{"formula": "C4H10O3Se3", "sg": "P1", "xc": "r2SCAN+D3", "density [g/cm³]": 2.33}
{"formula": "KTi4As5", "sg": "P-6m2", "xc": "r2SCAN", "shear modulus [GPa]": 45, "Young's modulus [GPa]": 115}
{"formula": "GaBeAsTe", "sg": "R3m", "xc": "HSE06", "theoretical least direct gap [eV]": 1.68}
{"formula": "Be3Ni3Co2W4", "sg": "Amm2", "xc": "r2SCAN", "volume [Å³ per atom]": 11.4}
{"formula": "Ti5S8", "sg": "P-3m1", "xc": "r2SCAN", "density [g/cm³]": 3.46, "energy above competing phases [meV/atom]": 7, "cohesive energy [eV/atom]": 5.22, "states at Fermi level [per eV per atom]": 0.56}
{"formula": "Mn4Bi3Sb", "sg": "P-6m2", "xc": "r2SCAN", "net moment [μB per atom]": 1.95}
{"formula": "LaF3", "sg": "P6_3/m", "observed": "LaF3 (P-3c1): shear modulus = 46 GPa, Young's modulus = 120 GPa", "xc": "r2SCAN", "shear modulus [GPa]": 22, "Young's modulus [GPa]": 59}
{"formula": "IrNa2Cs2O4", "sg": "C2/m", "xc": "r2SCAN", "density [g/cm³]": 5.73, "cohesive energy [eV/atom]": 3.84}
{"formula": "SbAsO3", "sg": "P2_1/c", "observed": "volume = 16.22 Å³/atom (diffraction)", "xc": "PBE", "volume [Å³ per atom]": 18.5}
{"formula": "AlCaLiF6", "sg": "P312", "xc": "r2SCAN", "electronic permittivity by r2SCAN": 1.98}
{"formula": "Pd3Gd", "sg": "Pm-3m", "xc": "r2SCAN", "energy to give off solid Gd [eV per atom]": 3.37}
{"formula": "IrCu3Ac4O12", "sg": "P2/m", "xc": "r2SCAN", "energy of formation [eV per atom]": -2.28}
{"formula": "ordered LiI0.5Br0.5", "sg": "I-42d", "xc": "r2SCAN", "theoretical band gap [eV]": 5.03}
{"formula": "HgF", "sg": "I4/mmm", "xc": "r2SCAN", "net moment [μB per atom]": 0.00}
{"formula": "MgCaCsCl5", "sg": "C2/c", "xc": "r2SCAN+rVV10", "centre of the filled Cs p states [eV]": -5.45, "height of the Cl p band's lower edge above the Cs p band's upper edge [eV]": 3.10}
{"formula": "MgSe", "sg": "P42/mnm", "xc": "r2SCAN+rVV10", "volume [Å³ per atom]": 27.0}
{"formula": "MnAgCs2Cl5", "sg": "Pmn2_1", "xc": "r2SCAN", "largest altermagnetic splitting [eV]": 0.31, "mean altermagnetic splitting [eV]": 0.046, "lead of the best altermagnetic order over the best other [meV per magnetic atom]": 0.7}
{"formula": "PdHgI3", "sg": "P-1", "xc": "vdW-DF3-opt2", "density [g/cm³]": 6.76, "energy above competing phases [meV/atom]": 64}
{"formula": "YCF", "sg": "C2/m", "xc": "r2SCAN+rVV10", "density [g/cm³]": 4.79, "energy above competing phases [meV/atom]": 55, "cohesive energy [eV/atom]": 6.56, "states at Fermi level [per eV per atom]": 0.17}
{"formula": "Cu3GeO5", "sg": "P2/m", "xc": "r2SCAN", "remark": "the magnetic order is undecided", "net moment [μB per atom]": 0.00}
{"formula": "Ti3Bi4O12", "sg": "Fmm2", "xc": "PBE", "energy of formation [eV per atom]": -2.08}
{"formula": "GaLi4CsO4", "sg": "C222_1", "xc": "PBE", "energy of formation [eV per atom]": -1.78}
{"formula": "Ti2SrBaO6", "sg": "Cm", "xc": "r2SCAN", "net moment [μB per atom]": 0.00}
{"formula": "AcYS3", "sg": "Pnma", "xc": "r2SCAN+rVV10", "energy of formation [eV per atom]": -2.50}